Calculated properties

crystal  symmetry  method  compression modulus [GPa]  observed
Ba3Gd2Th5As10  R-3m  r²SCAN+rVV10  74  -
NaNbF6  Fm-3m  r2SCAN meta-GGA  26  bulk modulus = 14.6 GPa (high-pressure powder diffraction)
Ni7Pt2Al7  R-3m, rhombohedral  DFT (PBE)  169  -
AgSrI  Pnma, orthorhombic  r2SCAN meta-GGA  28  -
EuCdSi  P-6m2, hexagonal  r2SCAN meta-GGA  51  -
Zr2MnIrSi2  Pmn2_1, orthorhombic  r2SCAN meta-GGA  170  -
Hf3NiPd2Al3  P-62m, hexagonal  r2SCAN meta-GGA  156  -
Fe3CoB2  Fmm2, orthorhombic  r2SCAN meta-GGA  246  -
NaCoPt2O6  R3, rhombohedral  r2SCAN meta-GGA  69  -
W2RuB2  Cmmm, orthorhombic  r2SCAN meta-GGA  337  -
aragonite CaCO3  Pnma  r2SCAN meta-GGA  77  bulk modulus = 65.4 GPa (aragonite, powder, 298 K, high-pressure synchrotron X-ray diffraction)
NbIr  P4/mmm, tetragonal  DFT (PBE)  260  bulk modulus = 301 GPa (CuAu type)